Simulation summary

crystal; symmetry; system; experimental value; functional; result
orthorhombic HgCd₂BeTe₄; Pmm2; -; -; G₀W₀@r2SCAN (with r2SCAN's spin-orbit coupling added); "calculated lowest direct energy gap at the G0W0 level including spin–orbit interaction 1.35 eV; smallest vertical gap minus band gap by single-shot GW including spin-orbit effects 0.00 eV"
rhombohedral PbPoS₃; R3c; -; -; r2SCAN with spin-orbit coupling; r²SCAN band gap including spin–orbit coupling 0.26 eV
rhombohedral Ni₂Be₃B; R3̄m; -; -; DFT-r2SCAN; formation energy -0.3 eV/atom
NaGaSnP2; P63mc; temperature: 300, mass of: Na, mass: 7.0; -; Boltzmann equation in r2SCAN+rVV10, with Na's mass set to 7; "Tr(κ_ph)/3 at T = 300 K from the phonon Boltzmann equation at the r2SCAN level, with one atomic species assigned a different mass 6.42 W/(m·K); lattice thermal conductivity along the most conductive direction at 300 K (BTE, r2SCAN, atomic mass of one element changed) 8.82 W/(m·K); minimum over directions of the lattice thermal conductivity κ_l at 300 K from r2SCAN Boltzmann transport with mass substitution on one element 1.64 W/(m·K); lattice thermal conductivity anisotropy κ_max/κ_min at 300 K with one element's mass changed (BTE, r2SCAN) 5.37; orientationally averaged lattice thermal conductivity κ_l at 300 K with monoisotopic elements and mass substitution on one species (Peierls–Boltzmann equation, r2SCAN) 6.70 W/(m·K); mean phonon Γ/ω at 300 K (r2SCAN BTE, atomic mass of one species altered) 1.78 %"
NaCl-type CdS; -; -; "CdS (P63mc): cohesive energy = 131.6 kcal/mol; CdS (phase not stated): density = 4.82 g/cm³ (single crystal, hexagonal, class 6mm)"; DFT-r2SCAN; "mass per unit volume 5.92 g/cc; atomization energy per atom 2.74 eV/atom"
tetragonal ScHf₄C₅; I4/m; -; -; phonons alone in r2SCAN, at 300 K; electron mean free path λ at 300 K (r2SCAN) 18.6 nm
ZnAl3ZrN5; R3m; -; -; DFT-r2SCAN; formation energy -1.4 eV/atom
rhombohedral TiNbC₂; R3̄m; -; -; DFT-r2SCAN; average volume per atom 11 A^3/atom
tetragonal ZnAl₂SnP₄; I4̄; -; -; DFT-HSE06; "calculated direct band gap 2.18 eV; calculated energy gap including spin-orbit interaction 2.02 eV"
tetragonal CdSbP; P4₁22; temperature: 300; -; DFT-PBEsol; phonon contribution to the thermal conductivity along c at 300 K (Peierls–Boltzmann equation, GGA-PBEsol) 2.72 W/(m·K)
rock-salt TaC; -; -; plasma energy = 7.9 eV (fit to optical phase data); r2SCAN+rVV10, from the optical spectrum; ħω_p (Drude) 8.48 eV
orthorhombic BeSiO₃; C222; -; -; DFT-r2SCAN; average volume per atom 9 A^3/atom
orthorhombic LiMgTaO₃; Imm2; -; -; r2SCAN+rVV10, for the best-conducting or the mean polarisation; "ħω at interband Im ε = 1 (best-conducting or mean polarization) 0.33 eV; lowest plasmon energy ħω_p (highest-conductivity or averaged polarization) 2.79 eV"
orthorhombic CuCoVO₄(OH); P2₁2₁2₁; -; -; DFT-HSE06; calculated electronic band gap 2.6 eV
Mn2PtO6; P-31m; -; -; r2SCAN+U; average volume per atom 10 A^3/atom
ScInSe2; R-3m; temperature: 600, bands: hse06; -; Boltzmann transport at a constant relaxation time (r2SCAN's bands fitted to HSE06's, with spin-orbit coupling); thermopower of the undoped material at 600 K 212 μV/K